At the rSCAN level, HfTi₄N₅ (I4/m) (-4.5% biaxial strain in the (100) plane) shows a computed band gap of 0.00 eV.
At the DFT-PBEsol level, In₂Ga₃N₅ (R3m) (remark: doubtful) shows a formation energy from the elements of -0.27 eV atom⁻¹.
At the rev-vdW-DF2 level, GaB₅N₃Sb₃ (P6̄m2) shows an electronic DOS in a window of about ±0.4 eV centered on the Fermi energy of 0.245 states/eV per atom.
According to DFT-PBE, ScGaN₂ (R3̄m) (on the lattice of ScInN2) has a computed minimum direct band gap of 1.208 eV.
According to DFT (r2SCAN), ZrTiSn₂ (Pmn2₁) has a maximum first-shell Zr–neighbour separation r_max of 3.272 Å.
According to MACE-MPA-0+D3(BJ) (machine-learned potential), ZnSnN₂ (R3m) has a formation energy from the elements of 0.00 eV atom⁻¹.
At the PET-OMat-S (machine-learned potential) level, HfNiGe₂Si₂ (F222) shows a volume per atom of 15.6 Å3/atom.
According to DFT-PBE, Y₃Sc₄N₇ (Cm) (-3% biaxial strain in the (001) plane) has a computed band gap of 0.00 eV.
According to DFT-PBE, ScIn2AlN4 (Pmmm) has a volume per atom of 11.6 Å3/atom.
At the r²SCAN+SOC level, tetragonal perovskite BaTiO₃ (-0.5% biaxial strain in the (100) plane) shows an E_strain of 0.475 meV atom⁻¹ and a direction-averaged in-plane stress σip (positive for tension) of -1.182 GPa.
At the PET-MAD-S 1.6+D3(BJ) (machine-learned potential) level, stannite-type Cu₂CdSnSe₄ (+1% uniaxial strain along [110]) shows a volume per atom of 24.2 Å3/atom. In the lab, unstrained Cu2CdSnSe4 (I-42m) shows a volume of 24.26 Å³/atom (diffraction).
According to DFT-PBEsol, Na₂LiS₃ (Amm2) has a volume per atom of 20.1 Å3/atom.
According to DFT-PBE, NbWO₅ (Pm) (at 12 GPa) has a volume per atom of 12.7 Å3/atom.
At the PET-OMat-S (machine-learned potential) level, Ti₃Ag (Pm3̄m) shows a volume per atom of 17.2 Å3/atom. In experiments on Ti3Ag (P4/mmm), the volume is 17.31 Å³/atom (diffraction).
At the PBE0 level, InScN₂ (P3m1) (+1% biaxial strain in the (0001) plane) shows a computed band gap of 3.17 eV.
According to PET-OMat-S (machine-learned potential), Al₃P₂As (Imm2) has a formation energy from the elements of -0.58 eV atom⁻¹.
At the DFT-PBEsol level, Ti₂NbCN₂ (I4mm) (on the lattice of Hf2NbCN2) shows an electronic DOS in a window of about ±0.2 eV centered on the Fermi energy of 0.382 states/eV per atom, a Drude ħω_p (rms average over x, y and z) of 6.085 eV, an in-plane Drude plasma frequency of 7.088 eV, an intraband plasma energy for polarisation parallel to the c axis of 3.255 eV, a ⟨ρλ⟩ (orientational average) of 8.795 10⁻¹⁶ Ω m² and a basal-plane resistivity scaling figure of merit (ρ0λ) of 6.690 10⁻¹⁶ Ω m².
According to DFT (r2SCAN), a 2D sheet of WTe₂ has a computed band gap of 1.12 eV.
According to DFT-PBEsol, Mg₂SSe (P3m1) has a lattice parameter a of 4.119 Å, a lattice constant c of 6.606 Å, a volumetric mass density of 2.731 g/cm³, a mean NN distance of 2.478 Å, a minimum first-shell coordination distance d_min of S of 2.448 Å and a maximum first-shell S–neighbour separation r_max of 2.477 Å.
According to PBE+D2, In₂GaSb₂As (Imm2) has a formation energy from the elements of 0.06 eV atom⁻¹.
According to HSE06@PBE, a 2D sheet of GaSbTe₃ has an ionization energy of 5.00 eV.
According to LAK, Pb₂ZrTiO₆ (Fm3̄m) has a computed band gap of 2.99 eV.
According to revTPSS, InBP₂ (P3̄m1) has an electronic DOS in a window of about ±0.2 eV centered on the Fermi energy of 0.227 states/eV per atom.
At the vdW-DF-C09 level, Fe₂PdNi (P4/mmm) (+3% biaxial strain in the (001) plane, other dimensions held) shows an electronic DOS in a window of about ±0.2 eV centered on the Fermi energy of 0.689 states/eV per atom, a spin polarization ratio near the Fermi energy of -55.41 % and a largest atomic spin magnetic moment of 2.849 μB.